First-principles data

Mn2Au (space group P6222) by PBE → atomic volume 15.3 Å^3/atom [measured: Mn2Au (I4/mmm): volume 15.76 Å³/atom (diffraction)]
Ta4W4Os (space group C2/m) by PBE → atomic volume 16.7 Å^3/atom
Mn2CrI4Br3 (space group R-3m) by r2SCAN+rVV10 → atomic volume 32.4 Å^3/atom
CdI2-type TiBr2 by HSE06+D3 → atomic volume 25.3 Å^3/atom
CaThF6 (space group Pmma) by r²SCAN → atomic volume 12.6 Å^3/atom
SnH4 (space group I-42m) by rev-vdW-DF2 → atomic volume 16.3 Å^3/atom
Ti6N (space group C2/m) by r²SCAN → atomic volume 15.4 Å^3/atom
ScOCl (space group R-3m) by r2SCAN+rVV10 → atomic volume 16.2 Å^3/atom